Simulation summary

When InGa2Sb3As6 (#156) is calculated with DFT-r2SCAN, the volume is 30 Å³ per atom.
We ran DFT-r2SCAN on InAl2C (#194) and found that its volume is 15 Å³ per atom.
We ran DFT-PBE on V3Co2Al (#227) and found that its volume is 13 Å³ per atom.
When TiAu4 (#87) (+2% biaxial strain in the (001) plane) is calculated with DFT-PBEsol, the volume is 17 Å³ per atom.
We ran PET-MAD-S 1.6 (machine-learned potential) on CaCuAs (#189) and found that its volume is 19 Å³ per atom.
When AlAsO4 (#1) is calculated with DFT-r2SCAN, the volume is 15 Å³ per atom. Experiment gives AlAsO4 (P3121) a volume of 13.66 Å³/atom (diffraction).
When Ta6PdPt (#200) (-1.6% uniaxial strain along [111]) is calculated with EAM (force field), the volume is 18 Å³ per atom.
When FeNb2O6 (#136) is calculated with DFT-r2SCAN, the volume is 12 Å³ per atom. Experimentally, FeNb2O6 (Pbcn) has a volume of 11.47 Å³/atom (diffraction).
We ran MACE-MPA-0 (machine-learned potential) on Sc2AsS (#166) and found that its volume is 19 Å³ per atom.
When In2Al2STe3 (#156) (+2% biaxial strain in the (0001) plane) is calculated with MACE-MPA-0+D3(BJ) (machine-learned potential), the volume is 32 Å³ per atom.
When Y2AuPt3 (#99) is calculated with DFT-HSE06, the volume is 20 Å³ per atom.
We ran HSEsol on Ta2W3Ni (#5) (at 8 GPa) and found that its volume is 15 Å³ per atom.
We ran DFT-r2SCAN on Cs2InCl5 (P4/mmm) (+0.5% uniaxial strain along [100]) and found that its volume is 36 Å³ per atom.
When Ga4Al3NSb6 (#160) is calculated with DFT-PBEsol, the volume is 26 Å³ per atom.
When Ruddlesden-Popper Ba2SnO4 (#139) (+2% uniaxial strain along [110]) is calculated with DFT-r2SCAN, the volume is 17 Å³ per atom. As measured, unstrained Ba2SnO4 (I4/mmm) has a volume of 16.17 Å³/atom (diffraction).
We ran r²SCAN+D3(BJ) on NbOBr2 (C2/m) and found that its volume is 23 Å³ per atom.
When NbPtAg3Pd (#6) (Pm order) is calculated with DFT-r2SCAN, the volume is 16 Å³ per atom.
When BiSbOSe2 (#36) is calculated with DFT-PBEsol, the volume is 23 Å³ per atom.
When Hf10In6N (P-31m) is calculated with PET-OMat-S (machine-learned potential), the volume is 21 Å³ per atom.
When V5Pd (P4/mmm) (+1.6% biaxial strain in the (001) plane) is calculated with DFT-PBEsol, the volume is 14 Å³ per atom.
We ran r²SCAN+D3(BJ) on 3R-Ta2CS2 (R-3m) (+2% biaxial strain in the (0001) plane) and found that its volume is 16 Å³ per atom.
We ran rev-vdW-DF2 on Ge3Sc2Se3Te3 (#160) (at 4 GPa) and found that its volume is 24 Å³ per atom.
We ran rSCAN on TaFeGa5 (#123) and found that its volume is 15 Å³ per atom.
We ran DFT-r2SCAN on Sr2PdGa3 (#69) and found that its volume is 25 Å³ per atom.
When Ba2ScAl3O8 (P3) is calculated with DFT-HSE06, the volume is 16 Å³ per atom.
When CaCu2O3 (#59) (-1.5% uniaxial strain along [100]) is calculated with DFT-HSE06, the volume is 12 Å³ per atom.
When C2N4O4S3 (#15) (at 4.5 GPa) is calculated with HSE06+D3, the volume is 13 Å³ per atom. As measured, C2N4O4S3 (C2/c) at ambient pressure has a volume of 15.61 Å³/atom (293 K, diffraction).
We ran DFT-r2SCAN on ZrPt2Si3 (#139) and found that its volume is 16 Å³ per atom.
When μ-Mo6Co7 (+2.4% uniaxial strain along [0001]) is calculated with DFT-PBEsol, the volume is 12 Å³ per atom. In experiments on unstrained Mo6Co7 (R-3m), the volume is 12.90 Å³/atom (diffraction).
We ran HISS+SOC on AgAu2Sn (#36) and found that its volume is 20 Å³ per atom.
We ran DFT-PBEsol on γ-FeSi2 and found that its volume is 13 Å³ per atom. As measured, FeSi2 (P4/mmm) has a volume of 12.88 Å³/atom (diffraction).
When MgAl2Se4 (#40) is calculated with DFT-PBEsol, the volume is 25 Å³ per atom.